We ran PBE on alpha-Br3CsPb and found that its unit cell dimension a is 6.007 Å, its mass density is 4.441 g/cm³, its mean NN distance is 3.253 Å, its min. Br–1NN distance is 3.004 Å and its maximum first-shell Br–neighbour separation r_max is 3.004 Å. Experiment gives it a = 5.874 Å (cubic perovskite). Experiment gives Br3CsPb (orthorhombic, Pnma) a density of 4.86 g/cm³.

When willemite-II Si3N4 [I-43d] is calculated with PBE, the unit cell dimension a is 6.489 Å, the mass density is 3.409 g/cm³, the mean NN distance is 1.756 Å, the min. N–1NN distance is 1.756 Å and the maximum first-shell N–neighbour separation r_max is 1.756 Å. When Si3N4 (phase not stated) is measured, the density is 3.2 g/cm³.

We ran PBE+D3(BJ) on MoS2Se2W [P3m1] (biaxially strained by +3% in the (0001) plane) and found that its unit cell dimension a is 3.311 Å, its length of lattice vector c is 12.31 Å, its mass density is 7.133 g/cm³, its mean NN distance is 2.470 Å, its min. W–1NN distance is 2.434 Å and its maximum first-shell W–neighbour separation r_max is 2.549 Å.

When Br2LaN2Nb [Pmm2] is calculated with PBE+D3(BJ), the unit cell dimension a is 3.678 Å, the lattice parameter b is 4.033 Å, the length of lattice vector c is 9.126 Å, the mass density is 5.148 g/cm³ and the mean NN distance is 2.367 Å.

When AgNi2O8V2 [P2_1/c] is calculated with PBE+U, the unit cell dimension a is 6.512 Å, the lattice parameter b is 8.440 Å, the length of lattice vector c is 6.382 Å and the conventional unit cell angle β is 117.1 degrees.

We ran PBEsol on Mo3RuSi8 [Cmmm] (-2% axial strain in the [010] direction) and found that its unit cell dimension a is 6.877 Å, its lattice parameter b is 14.51 Å, its length of lattice vector c is 3.559 Å, its mass density is 5.737 g/cm³, its mean NN distance is 2.483 Å and its min. Si–1NN distance is 2.467 Å.

When Zr6AlSb [C2/m] (+2% biaxial strain in the (001) plane) is calculated with PBEsol, the unit cell dimension a is 10.41 Å, the lattice parameter b is 4.315 Å, the length of lattice vector c is 8.413 Å, the mass density is 6.743 g/cm³, the mean NN distance is 2.997 Å and the min. Sb–1NN distance is 3.072 Å.

When NbSi4TaV2 [Pmmm] (P = 4 GPa) is calculated with PBEsol, the unit cell dimension a is 3.359 Å, the lattice parameter b is 4.356 Å, the length of lattice vector c is 7.535 Å, the mass density is 7.352 g/cm³ and the mean NN distance is 2.523 Å.

We ran r2SCAN on GeO8SiSn2 [Pmmm] (-0.5% axial strain in the [100] direction) and found that its unit cell dimension a is 2.987 Å, its lattice parameter b is 6.409 Å, its length of lattice vector c is 6.533 Å, its mass density is 6.190 g/cm³, its mean NN distance is 1.900 Å and its min. Sn–1NN distance is 1.971 Å.

When AlGaP2 [P3m1] (+0.5% axial strain in the [0001] direction) is calculated with r2SCAN, the unit cell dimension a is 3.851 Å, the length of lattice vector c is 6.381 Å, the mass density is 3.214 g/cm³, the mean NN distance is 2.366 Å, the min. P–1NN distance is 2.364 Å and the maximum first-shell P–neighbour separation r_max is 2.388 Å.

When Fe4O5 [Cmcm] is calculated with PBEsol, the unit cell dimension a is 2.805 Å, the lattice parameter b is 9.555 Å, the length of lattice vector c is 12.47 Å, the mass density is 6.029 g/cm³ and the mean NN distance is 1.949 Å. Experimentally, it has a = 2.891, b = 9.802, c = 12.58 Å (orthorhombic, N=3 member, X-ray diffraction, on the paper's own axes).

We ran PBE+U on F6FeNaRb2 elpasolite and found that its unit cell dimension a is 8.614 Å. In the lab, F6FeNaRb2 (Fm-3m) shows a = 8.462 Å (single crystal, 293 K, single-crystal X-ray diffraction).

When PPdTe [Cm] (+2% axial strain in the [100] direction) is calculated with LDA, the unit cell dimension a is 7.045 Å, the lattice parameter b is 3.605 Å, the length of lattice vector c is 4.569 Å, the mass density is 7.599 g/cm³, the mean NN distance is 2.472 Å and the min. Te–1NN distance is 2.636 Å.

When In8S2Se3Te3 [P3m1] (+1.2% axial strain in the [1-100] direction) is calculated with PBE+D3(BJ), the unit cell dimension a is 4.144 Å, the length of lattice vector c is 33.60 Å, the mass density is 5.365 g/cm³, the mean NN distance is 2.706 Å, the min. S–1NN distance is 2.593 Å and the maximum first-shell S–neighbour separation r_max is 2.605 Å.

We ran PBE on Al12W [Im-3] and found that its unit cell dimension a is 7.585 Å, its mass density is 3.863 g/cm³ and its mean NN distance is 2.736 Å. In the lab, it shows a = 7.58 Å (powder diffraction) and a density of 3.88 g/cm³ (cubic).

We ran PBE on SiSn [R-3m] and found that its unit cell dimension a is 4.228 Å, its length of lattice vector c is 21.50 Å, its mass density is 4.394 g/cm³, its mean NN distance is 2.572 Å and its min. NN distance for Sn is 2.619 Å.

We ran PBE+D3(BJ) on AgIO4 [I-42m] (biaxially strained by +0.8% in the (001) plane) and found that its unit cell dimension a is 5.261 Å, its mass density is 5.022 g/cm³ and its strain perpendicular to the (001) plane is -1.003 %. When unstrained AgIO4 (I41/a) is measured, the density is 5.57 g/cm³.

When ClCsIK [P4/mmm] (P = 2 GPa) is calculated with PBEsol, the unit cell dimension a is 4.923 Å, the length of lattice vector c is 6.623 Å, the mass density is 3.458 g/cm³, the mean NN distance is 3.311 Å, the min. Cl–1NN distance is 3.311 Å and the maximum first-shell Cl–neighbour separation r_max is 3.481 Å.

When AlIn3N8Sc2Y2 [P2] (+0.75% axial strain in the [001] direction) is calculated with PBE, the unit cell dimension a is 5.667 Å, the lattice parameter b is 6.623 Å, the length of lattice vector c is 5.724 Å, the mass density is 6.141 g/cm³, the mean NN distance is 2.231 Å and the min. Sc–1NN distance is 2.205 Å.

We ran PBEsol on Si4TiZr [F222] (+1% axial strain in the [001] direction) and found that its unit cell dimension a is 4.911 Å, its lattice parameter b is 8.415 Å, its length of lattice vector c is 8.813 Å, its mass density is 4.586 g/cm³, its mean NN distance is 2.603 Å and its min. Ti–1NN distance is 2.631 Å.

When N5Nb3V2 [Amm2] (biaxially strained by +2% in the (100) plane) is calculated with PBEsol, the unit cell dimension a is 2.755 Å, the lattice parameter b is 14.56 Å, the length of lattice vector c is 5.038 Å, the mass density is 7.408 g/cm³, the mean NN distance is 2.152 Å and the min. Nb–1NN distance is 2.194 Å.

When BiK3O3 [P2_13] is calculated with PBEsol, the unit cell dimension a is 8.346 Å, the mass density is 4.276 g/cm³, the mean NN distance is 2.330 Å, the min. O–1NN distance is 2.064 Å and the maximum first-shell O–neighbour separation r_max is 2.064 Å.

We ran PBE on Ba2F3N3Ru2 [Fmm2] and found that its unit cell dimension a is 7.754 Å, its length of lattice vector c is 7.257 Å, its mass density is 4.888 g/cm³ and its mean NN distance is 2.230 Å.

We ran PBEsol on AlGaN4Sc2 [Imm2] (+1.5% axial strain in the [010] direction) and found that its unit cell dimension a is 4.348 Å, its lattice parameter b is 4.436 Å, its length of lattice vector c is 17.02 Å, its mass density is 4.909 g/cm³, its mean NN distance is 2.074 Å and its min. Sc–1NN distance is 2.085 Å.